Q: What does r2SCAN+U give for manganese chromate (P-42_1m, #113)?
A: The mean atomic volume is 9 Å^3/atom.
Experiment gives MnCrO4 (Cmcm) a volume of 12.84 Å³/atom (298 K, diffraction).

Task: estimate the DFT (r2SCAN) result for BeAl2O4 (I-42d).
Answer: mean atomic volume 9 Å^3/atom
When BeAl2O4 (Pnma) is measured, the volume is 8.16 Å³/atom (diffraction).

Task: estimate the r2SCAN+rVV10 result for ZrSnSeS2 (Pnma, #62).
Answer: mean atomic volume 25 Å^3/atom

Q: What does DFT (r2SCAN) give for Na2GeRuO6 (C2/c)?
A: The mean atomic volume is 12 Å^3/atom.

Q: What does r2SCAN+U+rVV10 give for MnInI3 (P-6c2, #188)?
A: The mean atomic volume is 37 Å^3/atom.

Q: What does DFT (r2SCAN) give for cubic double perovskite lead scandium antimonate?
A: The mean atomic volume is 13 Å^3/atom.

Q: What does DFT (r2SCAN) give for Sr3Co3O8 (P-3, #147)?
A: The mean atomic volume is 13 Å^3/atom.

Q: What does hybrid DFT (HSE06) give for AlF3 (C2/c)?
A: The mean atomic volume is 11 Å^3/atom.
When AlF3 (R-3c) is measured, the volume is 10.92 Å³/atom (diffraction).

Task: estimate the r2SCAN+D4 result for (S4)(PF6)2 (C2/m, #12).
Answer: mean atomic volume 15 Å^3/atom

Task: estimate the DFT (r2SCAN) result for Ba2CuO2F2 (I4/mmm, #139).
Answer: mean atomic volume 17 Å^3/atom

Task: estimate the r2SCAN+rVV10 result for BaAuZnSb2 (I-4m2, #119).
Answer: mean atomic volume 27 Å^3/atom

Task: estimate the DFT (PBE) result for HgAuI3 (I4_122, #98).
Answer: mean atomic volume 155 Å^3/atom

Q: What does r2SCAN+rVV10 give for CsTiBr4 (Cmcm, #63)?
A: The mean atomic volume is 34 Å^3/atom.

Task: estimate the hybrid DFT (HSE06) result for Ba5Lu2Hf5O18 (P2_1, #4).
Answer: mean atomic volume 14 Å^3/atom

Task: estimate the DFT (r2SCAN) result for Tl2Cu2O3 (C2/m, #12).
Answer: mean atomic volume 17 Å^3/atom

Q: What does DFT (PBE) give for La3Mn2Ta2O12 (P1, #1)?
A: The mean atomic volume is 14 Å^3/atom.

Task: estimate the DFT (PBE) result for ErScPt2 (Fm-3m, #225).
Answer: mean atomic volume 19 Å^3/atom

Q: What does DFT (PBE) give for dysprosium chromate zircon?
A: The mean atomic volume is 13 Å^3/atom.
Measurements on it find a volume of 13.34 Å³/atom (diffraction).

Q: What does DFT (r2SCAN) give for Ca2YTaO6 (R3)?
A: The mean atomic volume is 14 Å^3/atom.

Task: estimate the r2SCAN+U+rVV10 result for Mn2MoO4 (C2/c, #15).
Answer: mean atomic volume 12 Å^3/atom

Task: estimate the DFT (PBE) result for RbTbSe2 (R-3m, #166).
Answer: mean atomic volume 31 Å^3/atom
Experiment gives it a volume of 30.37 Å³/atom (153 K, diffraction).

Q: What does DFT (r2SCAN) give for MgOsSn4 (I4/mcm)?
A: The mean atomic volume is 22 Å^3/atom.

Q: What does DFT (r2SCAN) give for Li2MgTiO4 (P4122)?
A: The mean atomic volume is 9 Å^3/atom.

Q: What does DFT (PBE) give for ScMgSi (Pnma, #62)?
A: The mean atomic volume is 19 Å^3/atom.

Q: What does DFT (r2SCAN) give for Ta3VC4 (I4/mmm, #139)?
A: The mean atomic volume is 11 Å^3/atom.

Q: What does r2SCANh give for alpha-manganese dioxide?
A: The mean atomic volume is 11 Å^3/atom.
Measurements on it find a volume of 11.43 Å³/atom (diffraction).

Q: What does DFT (r2SCAN) give for alpha-NaFeO2-type potassium bismuth sulfide?
A: The mean atomic volume is 27 Å^3/atom.
In experiments on KBiS2 (R-3m), the volume is 27.18 Å³/atom (293 K, diffraction).

Task: estimate the r2SCAN+U result for LiFe2O3 (P-1, #2).
Answer: mean atomic volume 10 Å^3/atom

Q: What does DFT (r2SCAN) give for lithium gallium hydride (C2/c, #15)?
A: The mean atomic volume is 11 Å^3/atom.

Q: What does DFT (r2SCAN) give for Rb2Ca9Se9 (I4/mmm, #139)?
A: The mean atomic volume is 31 Å^3/atom.

Q: What does DFT (PBEsol) give for LaLuO2F2 (P2/c, #13)?
A: The mean atomic volume is 15 Å^3/atom.

Task: estimate the r2SCAN+rVV10 result for PtAuSe3 (C2/m, #12).
Answer: mean atomic volume 24 Å^3/atom